cubic cadmium sulphide [F-43m, #216]; optB88-vdW; longitudinal sound speed cl: 4.08 km s⁻¹; shear-wave speed: 1.84 km s⁻¹; θD: 206 K; vs experimental value: CdS (P63mc): Debye temperature 216 K (calorimetric, low-temperature limit, T = 0; Mn impurity present); CdS (hexagonal, point group 6mm, P63mc): longitudinal speed of sound 4500 m/s (single crystal, extensional mode), transverse speed of sound 1800 m/s (single crystal, shear mode)
TiFe [Pm-3m, #221]; optB88-vdW; longitudinal sound speed cl: 6.94 km s⁻¹; shear-wave speed: 3.76 km s⁻¹; θD: 530 K; vs experimental value: Debye temperature 529 K (CsCl type, Mossbauer lattice temperature from 78-295 K slope, bare Fe atom mass assumed, 57Fe Mossbauer recoil-free fraction)
rock-salt KCl [Fm-3m]; optB88-vdW; longitudinal sound speed cl: 4.13 km s⁻¹; shear-wave speed: 2.30 km s⁻¹; θD: 232 K; vs experimental value: longitudinal speed of sound 3.88 km/s (sylvite, isotropic polycrystal average), transverse speed of sound 2.19 km/s (isotropic average), Debye temperature 231 K (single crystal)
α-Zr [P63/mmc]; PBE; longitudinal sound speed cl: 4.65 km s⁻¹; shear-wave speed: 2.32 km s⁻¹; θD: 269 K; vs experimental value: longitudinal speed of sound 4700 m/s, transverse speed of sound 2.3 km/s, Debye temperature 291 K (α (hcp))
rock-salt zirconium monocarbide; vdW-DF3-opt2; longitudinal sound speed cl: 8.28 km s⁻¹; shear-wave speed: 5.03 km s⁻¹; θD: 705 K; vs experimental value: longitudinal speed of sound 8.24 km/s (298 K), Debye temperature 700 K (from elastic constants, per gram-atom of alloy)
α-NbO2 [I41/a]; r2SCAN+rVV10; longitudinal sound speed cl: 7.84 km s⁻¹; shear-wave speed: 3.91 km s⁻¹; θD: 572 K; vs experimental value: longitudinal speed of sound 7.832 km/s (tetragonal, 296 K, Hill average from single-crystal constants, ultrasonic pulse), transverse speed of sound 4.041 km/s (tetragonal, 296 K, Hill average from single-crystal constants, ultrasonic pulse), Debye temperature 597.1 K (tetragonal, 298 K, from elastic constants, Hill average from single-crystal constants, ultrasonic pulse)
cubic gallium(III) phosphide; LDA; longitudinal sound speed cl: 6.21 km s⁻¹; shear-wave speed: 3.62 km s⁻¹; θD: 441 K; vs experimental value: longitudinal speed of sound 6.33 km/s, transverse speed of sound 3.75 km/s, Debye temperature 446 K (300 K)
Fe3Si [Fm-3m]; revPBE; longitudinal sound speed cl: 6.72 km s⁻¹; shear-wave speed: 3.51 km s⁻¹; θD: 512 K; vs experimental value: Debye temperature 501 K (from elastic constants at 0 K)
Na₂Ti₂As₂O [I4/mmm, #139]; vdW-DF3-opt2; longitudinal sound speed cl: 5.23 km s⁻¹; shear-wave speed: 2.82 km s⁻¹; θD: 356 K
cobalt phosphorus trisulfide [C2/m, #12]; PBE+D3; longitudinal sound speed cl: 4.71 km s⁻¹; shear-wave speed: 2.66 km s⁻¹; θD: 299 K